Simulation summary

C15 CaAl2 (No. 227) by GGA-PBE → volume 21.5 Å3/atom; vs observed: volume 21.49 Å³/atom (diffraction)
Ti2SeS (No. 44) by GFN1-xTB (tight binding) → volume 16.8 Å3/atom
Ca3Cu2O4Cl2 (I4/mmm) by GGA-PBE → volume 15.0 Å3/atom
W3ReSe8 (No. 187), +0.8% uniaxial strain along [11-20] by PBE+D3(BJ) → volume 19.8 Å3/atom
BeCd3S2Se2 (No. 156) by PET-OMAD-S (machine-learned potential) → volume 23.6 Å3/atom
Mg2CrMoO8 (No. 38), -0.75% uniaxial strain along [100] by GGA-PBEsol → volume 12.5 Å3/atom
Cd2Hg3ZnTe6 (P3m1), P3m1 order with 30% unlike pairs by r2SCAN meta-GGA → volume 34.3 Å3/atom
ScGe2SbSe5 (No. 156) by rev-vdW-DF2 → volume 24.1 Å3/atom
YAlO3 (No. 74), +2% biaxial strain in the (001) plane by MACE-MPA-0 (machine-learned potential) → volume 10.7 Å3/atom; vs observed: unstrained YAlO3 (P63/mmc): volume 12.34 Å³/atom (diffraction)
Nb2TiRe (No. 10), +2.4% biaxial strain in the (001) plane by PET-OMAD-S (machine-learned potential) → volume 16.6 Å3/atom
CuGaO2 (R3m), -0.5% uniaxial strain along [1-100] by GGA-PBEsol → volume 11.9 Å3/atom; vs observed: unstrained CuGaO2 (R-3m): volume 11.32 Å³/atom (diffraction)
tapiolite FeTa2O6 by PET-OMat-S (machine-learned potential) → volume 12.0 Å3/atom; vs observed: volume 11.52 Å³/atom (diffraction)
Ba2ZrSnO6 (No. 123), +3% biaxial strain in the (100) plane by GGA-PBEsol → volume 15.1 Å3/atom
HfAuSiP (No. 129) by PET-OMAD-S (machine-learned potential) → volume 16.4 Å3/atom
In2PAs (No. 115), +0.75% uniaxial strain along [001] by PET-OMat-S (machine-learned potential) → volume 28.1 Å3/atom
fluorite-type CoSi2, -1% biaxial strain in the (001) plane by GGA-PBEsol → volume 12.4 Å3/atom; vs observed: unstrained CoSi2 (Fm-3m): volume 12.87 Å³/atom (diffraction)